Simulation summary

NaGdO2 [I41/amd], +1% biaxial strain in the (001) plane by r2SCAN → largest single-site spin moment (m_max) 6.866 μ_B
w-BN [P63mc] by LDA → computed direct band gap 8.318 eV [expt.: BN (hexagonal (layered), P63/mmc): smallest direct gap 6.42 eV (film, 300 K, photocurrent excitation spectroscopy)]
wurtzite boron phosphide by PBE → lowest optical phonon frequency at Γ (imaginary shown as negative) 215.4 cm-1
trigonal NbTiHfN3 [P-3m1] by LDA (remark: doubtful: it includes the strain energy of another functional's geometry) → enthalpy of formation -1.94 eV per atom
hexagonal CdSiSe2 [P-6m2] by MACE-MPA-0 (machine-learned potential) (remark: doubtful: it includes the strain energy of another functional's geometry) → enthalpy of formation -0.07 eV per atom
Ge2N2O [Cmc21], -1% biaxial strain in the (010) plane by PBE → longest O bond length in the first coordination shell 1.790 angstrom, strain component in the direction normal to (010) 0.386 %
tetragonal Pt3Ir3Mn2B2 [P4mm] by MACE-MPA-0 (machine-learned potential) → C44 17.10 GPa
orthorhombic ZnMgO2 [Pmn21], biaxial ε_∥ = +1.6%, (001) plane by rigid-ion Morse (force field) → atomic volume 11.9 A^3/atom
hexagonal Hg2Sr2CTe [P-6], under 0.5 GPa pressure by PBE+D4 → density of states within about 0.4 eV of the Fermi energy 0.290 states/eV per atom
alpha-quartz GeO2 [P3221], at 1.5 GPa by r2SCAN → computed direct band gap 4.103 eV [expt.: GeO2 (hexagonal, quartz type, P3121) at ambient pressure: band gap 6.6 eV]
PtInGa [F-43m] by PBE → enthalpy of formation -0.49 eV per atom
orthorhombic MoTiW2Se8 [Pmm2], under 0.5 GPa pressure by r2SCAN → computed electronic band gap 0.00 eV
YMoSe3 [P3m1], +1.2% biaxial strain in the (0001) plane by r2SCAN → total magnetic moment per atom 0.43 Bohr magnetons per atom
orthorhombic WPBi [Pmn21] by PET-OMAD-S (machine-learned potential) → G_H 50.74 GPa, modulus of elasticity (Hill average) 132.8 GPa
tetragonal PtPdCo [I4mm] by PBEsol → density of states within about 0.2 eV of the Fermi energy 0.959 states/eV per atom, average Fermi velocity 3.868 10⁵ m/s, spin polarisation of the electronic states near the Fermi level -63.07 %, largest single-site spin moment (m_max) 2.103 μ_B
cubic YMgNa3Se4 [P-43m] by r2SCAN → m_e* 0.61 mₑ
orthorhombic lithium iron nitride [Ibam], -1% [010] uniaxial strain by PET-OMat-S (machine-learned potential) → atomic volume 9.0 A^3/atom
cubic lead metastannate [Pm-3m], constrained to the PbTiO3 lattice by RPBE → m_e* 0.31 mₑ
orthorhombic stannous oxide [Pmn21] by PBE+D3(BJ) → atomic volume 18.5 A^3/atom [expt.: SnO (P4/nmm): volume 17.46 Å³/atom (diffraction)]
trigonal Zn3SSe2 [P3m1] by PBE+D3(BJ) → harmonic mean of the directional hole effective masses 0.277 mₑ
Ti3Mo3C2O4 [P-3m1] by LDA (remark: doubtful: it includes the strain energy of another functional's geometry) → enthalpy of formation -1.22 eV per atom
SnTiSe4, 2D form by WC → work function Φ 5.75 eV
orthorhombic TiZrSi2 [Pmn21], +3% [100] uniaxial strain by PBE → a 3.839 angstrom, lattice parameter b 6.686 angstrom, c-axis length 5.164 angstrom, crystallographic density D_x 4.893 g cm⁻³, mean nearest-neighbor separation 2.570 angstrom, shortest Ti–neighbor distance in the first coordination shell 2.615 angstrom
hexagonal yttrium monophosphide [P63/mmc] by PET-MAD-S 1.6 (machine-learned potential) → compression modulus 66 GPa